First-principles data

crystal, space group, system, theory, remark, result, measured
Li2TaNbO6, R3, -4.5% uniaxial strain along [11-20], WC, -, calculated electronic band gap 3.17 eV, -
rock-salt barium oxide, Fm-3m, at 1 GPa, revTPSS, without LO-TO splitting, highest Γ-point phonon frequency 115 cm⁻¹, BaO (Fm-3m) at ambient pressure: highest zone-centre phonon 146 cm⁻¹ (infrared TO mode)
IrAu, Pm-3m, -, r²SCAN, -, mean atomic volume 16.0 Å3/atom, -
Ta2WTiSi4, Pmm2, -, GGA-PBEsol, -, mean atomic volume 15.1 Å3/atom, -
AlB2N3, P-3m1, -, DFT-LDA, -, mean atomic volume 10.1 Å3/atom, -
Pb2SnSe3, P-3m1, on the lattice of Pb2SnS3, GGA-PBEsol, doubtful, "elastic stiffness coefficient c44 72.61 GPa; Voigt-Reuss-Hill Poisson ratio ν_VRH 0.306; vL (polycrystal) 3.945 km/s; speed of sound (shear waves, polycrystal) 2.084 km/s; Debye temperature from elastic constants 237.3 K", -
AgCuCl2, P4/mmm, -, GGA-PBE, -, mean atomic volume 19.8 Å3/atom, -
SrCaS2, R-3m, -, GGA-PBE, -, bulk modulus B 52 GPa, -